Simulation summary

When Zn15CoW8O32 (space group P1) (pH: 7) is calculated with a Pourbaix diagram (r2SCAN+U, with tabulated energies of ions and oxides), the driving force to decompose in water at pH 7 and 1.23 V is 0.57 eV per atom, the share of its atoms other than O and H that dissolve or leave as gas at pH 7 and 1.23 V is 94 % and the volume of the solids with oxygen that it turns into at pH 7 and 1.23 V, over its own is 0.0. When BaLu2O4 (space group Pnma) (pH: 7) is calculated with a Pourbaix diagram (r2SCAN, with tabulated energies of ions and oxides), the driving force to decompose in water at pH 7 and 1.23 V is 0.44 eV per atom, the share of its atoms other than O and H that dissolve or leave as gas at pH 7 and 1.23 V is 100 % and the volume of the solids with oxygen that it turns into at pH 7 and 1.23 V, over its own is 0.0. When t-O2Zr (pH: 7) is calculated with a Pourbaix diagram (r2SCAN, with tabulated energies of ions and oxides), the driving force to decompose in water at pH 7 and 1.23 V is 0.00 eV per atom, the share of its atoms other than O and H that dissolve or leave as gas at pH 7 and 1.23 V is 0.00 % and the volume of the solids with oxygen that it turns into at pH 7 and 1.23 V, over its own is 0.0. When GaLa3O6 (space group #36) (pH: 7) is calculated with a Pourbaix diagram (r2SCAN, with tabulated energies of ions and oxides), the driving force to decompose in water at pH 7 and 1.23 V is 0.26 eV per atom, the share of its atoms other than O and H that dissolve or leave as gas at pH 7 and 1.23 V is 75 % and the volume of the solids with oxygen that it turns into at pH 7 and 1.23 V, over its own is 0.2.